Calculated properties

r²SCAN gives Co7NiSi16 (space group Fm-3m) a magnetic moment of 0.00 μB/atom.
r2SCAN+rVV10 gives Sc3HgN (space group Pm-3m) a magnetic moment of 0.00 μB/atom.
r2SCANh gives CdInAsS (space group R3m) a magnetic moment of 0.00 μB/atom.
r²SCAN predicts that Sc12ZrAl3 (space group P4/mmm) has a magnetic moment of 0.14 μB/atom.
r²SCAN predicts that Cs2SiP2 (space group Ibam) has a magnetic moment of 0.00 μB/atom.
r²SCAN predicts that ZrPtZn5 (space group P4/mmm) has a magnetic moment of 0.00 μB/atom.
r2SCAN+rVV10 predicts that cubic CaTa2O6 has a magnetic moment of 0.00 μB/atom.
GGA-PBEsol gives BaCu2O2 (space group I41/amd) a magnetic moment of 0.00 μB/atom.
r²SCAN predicts that Ag2BeSnSe4 (space group I-42m) has a magnetic moment of 0.00 μB/atom.
r²SCAN gives Ni5Pt6 (space group P1) a magnetic moment of 0.60 μB/atom.
r²SCAN predicts that ordered Mg2.5Zn0.5N2 (space group Pmmn) has a magnetic moment of 0.00 μB/atom.
r²SCAN gives rhombohedral Y2Fe17 (space group R-3m) a magnetic moment of 2.26 μB/atom. Experiment gives Y2Fe17 (R-3m) a saturation moment per atom of 1.737 μB (10 K, neutron powder diffraction).
r2SCAN+rVV10 gives Sn5S7 (space group C2/m) a magnetic moment of 0.00 μB/atom.
r²SCAN gives Zr4Ru7Ge6 (space group Im-3m) a magnetic moment of 0.00 μB/atom.
GGA-PBEsol gives Ta5VC6 (space group C2/m) a magnetic moment of 0.00 μB/atom.
HSEsol predicts that Sc7In8HfSe16 (space group C2/m) has a magnetic moment of 0.00 μB/atom.
r2SCAN+rVV10 gives RbCu2In9 (space group P6/mmm) a magnetic moment of 0.00 μB/atom.
r²SCAN gives HfSi2 (space group P6422) a magnetic moment of 0.00 μB/atom.
r2SCAN+rVV10 predicts that Cu2CdSnSe2S2 (space group C2) has a magnetic moment of 0.00 μB/atom.
r²SCAN gives Ti5Hg2C3 (space group R-3m) a magnetic moment of 0.00 μB/atom.
HSE predicts that Sr3Fe2O5 (space group Immm) has a magnetic moment of 0.00 μB/atom.
optB86b-vdW predicts that BiInSe3 (space group R3m) has a magnetic moment of 0.00 μB/atom.
r2SCAN+rVV10 gives CsCl-type MgRh (space group Pm-3m) a magnetic moment of 0.00 μB/atom.
r²SCAN gives Sc3Ag4Al4 (space group Immm) a magnetic moment of 0.03 μB/atom.